HgZnSeTe (R3m) by RPBE → volume 31.2 Å³/atom
FePtPdNi (Pmmm), +2% uniaxial strain along [001] by PET-OMat-S (machine-learned potential) → volume 13.7 Å³/atom
GeSnSTe (P4/mmm, No. 123), pressure: 2 GPa by rev-vdW-DF2 → volume 25.0 Å³/atom
Zr2CN (R-3m, No. 166), (0001) plane strained biaxially by +1.5% by PET-OMAD-S (machine-learned potential) → volume 12.5 Å³/atom
Mo3Ag (P2/m) by r2SCAN → volume 16.0 Å³/atom
Si8C7Ge (P3m1), at 2 GPa by GFN1-xTB (tight binding) → volume 12.6 Å³/atom
CaLa2TiO6 (P21/c, No. 14), uniaxial strain ∥ [010]: +0.75% by MACE-MPA-0 (machine-learned potential) → volume 13.8 Å³/atom
LiSrTiH6 (F-43m, No. 216), uniaxial strain ∥ [111]: -3% by PBEsol → volume 12.0 Å³/atom
Ni9Pt2Pd (P4/mmm) by LDA → volume 11.2 Å³/atom
Li2CdGe (Fm-3m, No. 225) by PBE → volume 16.6 Å³/atom
γ-phosphorus(V) nitride, (001) plane strained biaxially by -1.2% by PBEsol → volume 9.1 Å³/atom; vs experimental value: unstrained P3N5 (Imm2): volume 9.25 Å³/atom (diffraction)
SiSn (P63mc, No. 186) by GFN1-xTB (tight binding) → volume 27.5 Å³/atom